At the DFT-PBEsol level, the (001) ZrPtSi surface (Pnma, orthorhombic) (15.1 Å film) shows a theoretical band gap of 0.00 eV.
According to DFT-PBE, the (100) surface of Pd2GeSi (P21) (9.8 Å film) has a theoretical band gap of 0.00 eV.
According to DFT-PBE, hafnium silicate (Cmmm, orthorhombic) has a theoretical band gap of 1.83 eV. Measurements on HfSiO4 (amorphous) find a band gap of 6.0 eV.
According to DFT (LDA), the (11-20) surface of Al2NP (P3m1) (7.0 Å film) has a theoretical band gap of 1.57 eV.
At the PBE0@PBE level, zinc-blende AlP (F-43m) shows a theoretical band gap of 2.95 eV. Experiment gives it a band gap of 2.45 eV (300 K).
According to DFT-PBEsol, wolframite-type scandium tantalate (P2/c, monoclinic) has a theoretical band gap of 4.11 eV.
According to DFT-HSE06, a 2D sheet of SnSiS2Se2 (Pm, monoclinic) (2 layers) has a theoretical band gap of 0.76 eV.
At the optB86b-vdW level, zircon-type BNbO4 shows a theoretical band gap of 2.77 eV.
According to DFT (LDA), the (10-10) hexagonal H4NF surface (11.3 Å film) has a theoretical band gap of 5.82 eV.
At the HSE06@PBE level, a sheet of Bi2SSeTe (R3m) (3 layers) shows a theoretical band gap of 0.48 eV.
At the DFT-PBE level, the (001) copper diphosphide surface (P21/c, monoclinic) (10.3 Å film) shows a theoretical band gap of 0.00 eV. As measured, bulk CuP2 (P21/c) has a band gap of 1.55 eV (optical absorption edge at room temperature).
According to HSE06@PBE, the (001) surface of α-cristobalite SiO2 (P41212) (7.1 Å film) has a theoretical band gap of 5.43 eV. Measurements on bulk SiO2 (phase not stated) find a band gap of 9.0 eV (indirect).